When K2YO6I (#225) (ε_biax = +3% in the (001) plane, all other strains zero) is calculated with r2SCAN, the theoretical smallest direct gap is 2.644 eV. When TaZrMo4 (#216) is calculated with r2SCAN (remark: without LO-TO splitting), the highest zone-center phonon frequency is 347 cm-1. We ran LDA on Na2RbPS4 (I-42m) (remark: doubtful: it includes the strain energy of another functional's geometry) and found that its formation energy is -1.01 eV/atom. When Hg2AsI2 (#2) (at 6 GPa) is calculated with HSE06+D3(BJ), the theoretical band gap is 1.26 eV. When NaCa3Zn2 (#99) is calculated with PET-OMat-S (machine-learned potential), the lowest optical phonon at the zone centre (negative if imaginary) is 47.28 cm⁻¹. When stannite-type Cu2HgSnS4 (biaxially strained by -1.5% in the (001) plane) is calculated with r2SCANh, the theoretical smallest direct gap is 0.641 eV. Measurements on unstrained Cu2HgSnS4 (I-42m) find a band gap of 0.9 eV (powder, diffuse reflectance). When Ba2SrCdS4 (P2/m) is calculated with DD-r2SCANH, the theoretical band gap is 3.51 eV. We ran GW (G0W0@r2SCAN) on Be2Zn3S4Se (#119) (shear strain of +2.4% between the [100] and [001] directions) and found that its theoretical smallest direct gap is 4.228 eV. We ran rMGGAC on Al5P2SbAs2 (C2) and found that its hole mass (harmonic mean over directions) is 0.431 m_e. We ran PBEsol on Ag2Cu3 (#12) and found that its density of states within about 0.4 eV of the Fermi level is 0.288 states/eV per atom and its highest zone-centre vibration of the computed cell is 247.2 cm⁻¹. We ran r2SCAN on Rb2PdF2Br2 (#25) and found that its static dielectric constant is 5.4. When Cr3Si (Pm-3n) is calculated with HSE06, the density of states within about 0.2 eV of the Fermi level is 0.502 states/eV per atom.